{"formula": "orthorhombic SnPbGe2", "sg": "Pmm2", "case": "-0.8% biaxial strain in the (100) plane", "xc": "DFT (PBE)", "calculated electronic band gap [eV]": 0.00}
{"formula": "trigonal HfSSe", "sg": "P-3m1", "xc": "PET-OMat-S+D3(BJ) (machine-learned potential)", "V/N [Å^3/atom]": 22.9}
{"formula": "trigonal TaNbN", "sg": "P3m1", "xc": "DFT (PBE)", "remark": "without LO-TO splitting", "ω_max(Γ) [1/cm]": 534}
{"formula": "rhombohedral Zr3N2", "sg": "R-3c", "case": "-1.5% biaxial strain in the (10-10) plane", "xc": "RPBE", "calculated electronic band gap [eV]": 0.00}
{"formula": "orthorhombic InGa2N2Sb", "sg": "Imm2", "xc": "r2SCAN+D4", "calculated electronic band gap [eV]": 0.00}
{"formula": "NbVMoO8", "sg": "Cm", "case": "+1% uniaxial strain along [001]", "xc": "r2SCAN meta-GGA", "electron effective mass [m₀]": 1.26}
{"formula": "monoclinic YInTaNbO8", "sg": "P2", "xc": "MACE-MPA-0 (machine-learned potential)", "V/N [Å^3/atom]": 12.9}
{"formula": "zincblende AlAs", "case": "-4.5% biaxial strain in the (110) plane", "xc": "DFT (PBEsol)", "remark": "without LO-TO splitting", "ω_max(Γ) [1/cm]": 380, "expt.": "unstrained AlAs (zinc blende, F-43m): highest zone-centre phonon = 363 cm⁻¹ (Raman)"}
{"formula": "orthorhombic TaTiSi2", "sg": "Pmmm", "xc": "DFT (PBE)", "mean density of states in a window of roughly ±0.2 eV centred on EF [states/eV per atom]": 0.553, "average electron speed at the Fermi level [10⁵ m/s]": 4.985, "isotropic shear modulus μ (Hill approximation) [GPa]": 73.17, "VRH Young's modulus [GPa]": 189.5, "polycrystalline Poisson's ratio ν (Hill average)": 0.295, "polycrystalline P-wave velocity [km/s]": 5.700}
{"formula": "rhombohedral Sb", "case": "-1.2% biaxial strain in the (0001) plane", "xc": "r2SCAN meta-GGA", "strain energy [meV per atom]": 2.870, "average in-plane stress (σxx + σyy)/2 (tensile > 0) [GPa]": -1.157}
{"formula": "Al5P3As2", "sg": "R3m", "xc": "GFN1-xTB (tight binding)", "remark": "without LO-TO splitting", "ω_max(Γ) [1/cm]": 426}
{"formula": "Nb2Ti3N5", "sg": "Immm", "xc": "DFT (PBEsol)", "formation energy from the elements [eV per atom]": -1.67}
{"formula": "orthorhombic MnPdCoNi5", "sg": "Pmm2", "xc": "DFT (PBEsol)", "calculated electronic band gap [eV]": 0.00}
{"formula": "orthorhombic SnGe3O8", "sg": "Immm", "case": "+2.4% uniaxial strain along [010]", "xc": "PBE+D3", "electron effective mass [m₀]": 0.19}
{"formula": "LiTaRu2", "sg": "Fm-3m", "xc": "PBE+SOC", "mean density of states in a window of roughly ±0.2 eV centred on EF [states/eV per atom]": 0.851, "average electron speed at the Fermi level [10⁵ m/s]": 3.803}
{"formula": "SnGeSi2O8", "sg": "Pm", "case": "-2.25% biaxial strain in the (100) plane", "xc": "rigid-ion Morse (force field)", "V/N [Å^3/atom]": 9.2}
{"formula": "HfSn3O8", "sg": "P2", "xc": "SevenNet-0 (machine-learned potential)", "V/N [Å^3/atom]": 12.4}
{"formula": "rhombohedral ZrGe4SiN8", "sg": "R3m", "xc": "PET-OMAD-S (machine-learned potential)", "compression modulus [GPa]": 235}
{"formula": "Mo6NiRh", "sg": "Pm-3", "xc": "DFT (PBE)", "calculated electronic band gap [eV]": 0.00}
{"formula": "ThMoB4", "sg": "Cmmm", "xc": "BLYP", "remark": "doubtful: it includes the strain energy of another functional's geometry", "formation energy from the elements [eV per atom]": -0.48}
{"formula": "wurtzite GaN", "sg": "P63mc", "case": "-2% biaxial strain in the (0001) plane", "xc": "DFT (PBE)", "strain along the (0001) plane normal [%]": 0.909}
{"formula": "tetragonal CaHfAg2Sn4", "sg": "P4/mmm", "case": "-1% uniaxial strain along [110]", "xc": "r2SCAN meta-GGA", "mean density of states in a window of roughly ±0.2 eV centred on EF [states/eV per atom]": 0.380}
{"formula": "cubic Sn3SiC4", "sg": "P-43m", "case": "+1.5% biaxial strain in the (001) plane", "xc": "r2SCAN meta-GGA", "calculated electronic band gap [eV]": 1.81}
{"formula": "TaNbO4", "sg": "Cmmm", "xc": "DFT-LDA", "V/N [Å^3/atom]": 11.6}